Computed values

As measured, PtO2 (P-3m1) has a band gap of 1.8 eV (nanostructure, quoted from Jin et al.). Calculations on a 2D slab of alpha-platinum(IV) oxide (P-3m1, No. 164) (2 layers) with HSE06@PBE yield a calculated band gap of 3.0 eV.

Experiment gives bulk LaY (phase not stated) a band gap of 0 eV (a metal, no gap). With vdW-DF-C09, we obtain for a (11-20)-oriented surface of La-Y compound LaY (P-6m2, No. 187) (8.9 Å film) a calculated band gap of 0.0 eV.

Calculations on a 2D slab of CdCl2-type manganese chloride (3 layers) with HSE (remark: not the ground state; doubtful: the step to a band edge, which was taken from another method's bands, may not hold here) yield a calculated band gap of 4.5 eV.

Calculations on a 2D slab of ordered In0.5Ga0.5S (R3m, No. 160) (2 layers) with PBE+D3(BJ) yield a calculated band gap of 1.4 eV.

Calculations on ordered W0.5Mo0.5S1.5Se0.5 (Cm, No. 8) with HSE06@PBE yield a calculated band gap of 1.4 eV.

With HSE06@PBE, we obtain for Na6AsPS8 (P-4, No. 81) a calculated band gap of 2.7 eV.

Calculations on Ni6SiSe2 (I4mm, No. 107) with GGA-PBEsol yield a calculated band gap of 0.0 eV.

With DFT-LDA, we obtain for MnPdSi (P-62m) a calculated band gap of 0.0 eV.

In experiments on NaBr (Fm-3m), the band gap is 7.5 eV (rock-salt, approximate). With HSE06@PBE, we obtain for rock-salt sodium bromide (Fm-3m, No. 225) a calculated band gap of 5.3 eV.

Calculations on a (11-20)-oriented surface of ordered Cs0.5Rb0.5H (R-3m, No. 166) (8.8 Å film) with HSE06@PBE yield a calculated band gap of 3.0 eV.

Calculations on delta-Al3Ni2 with r²SCAN yield a calculated band gap of 0.0 eV.

With HSE06@PBE, we obtain for the lithium strontium indium phosphide LiSrIn3P4 (P-43m, No. 215) a calculated band gap of 1.1 eV.

Calculations on the (100) surface of Sn2SSe (Pmn21) (6.2 Å film) with HSE yield a calculated band gap of 1.2 eV.

With HSE06@PBE, we obtain for the (010) surface of HfMoO5 (Cm) (3.8 Å film) (remark: doubtful: the cells may differ in a second way, such as a distortion that only some of them made, so their differences needn't come from the stated change) a calculated band gap of 4.3 eV.

Experimentally, bulk CaSe (NaCl type, Fm-3m) has a band gap of 3.85 eV (single crystal, 2 K, indirect, X conduction band to Gamma valence band). Calculations on a (110)-oriented surface of rock-salt calcium selenide (Fm-3m, No. 225) (8.3 Å film) with MS2 yield a calculated band gap of 2.5 eV.

When BP (F-43m) is measured, the band gap is 2.0 eV (298 K). With DFT-LDA, we obtain for c-boron phosphide a calculated band gap of 1.2 eV.

Measurements on HfO2 (monoclinic, P21/c) find a band gap of 6.0 eV (approximate). Calculations on hafnia (Pbca, No. 61) with MS2 yield a calculated band gap of 4.2 eV.

As measured, bulk Sb2Se1.5Te1.5 (alloy) has an optical gap of 0.09 eV (optical properties). Calculations on a sheet of Sb4Se3Te3 (Pm) (1 layer) with HSE06@PBE yield a calculated band gap of 0.9 eV.

Calculations on a slab cut parallel to the (11-20) plane of strontium aluminum germanide SrAlGe (about 11 Å thick (on the ordered crystal's own axes), with Ga for the outermost Al) with r²SCAN yield a calculated band gap of 0.0 eV.

Calculations on a (100)-oriented surface of cobalt palladium germanide CoPdGe2 (P21, No. 4) (4.8 Å film) with GGA-PBE yield a calculated band gap of 0.0 eV.

With PBE0, we obtain for tetragonal zirconium oxysulfide (P4/nmm, No. 129) a calculated band gap of 2.4 eV.

Calculations on a slab cut parallel to the (100) plane of yttrium orthophosphate (about 10 Å thick, with S for the outermost O) with PBE0@PBE yield a calculated band gap of 4.8 eV.

When SnS2 (P-3m1) is measured, the band gap is 2.48 eV (2H polytype, hexagonal layered, single crystal, 0 K, FTIR optical absorption). With HSE06@PBE, we obtain for 2H-tin(IV) sulfide (P-3m1, No. 164) a calculated band gap of 2.0 eV.

With PW91, we obtain for Si3Ge5 (P-43m) a calculated band gap of 0.2 eV.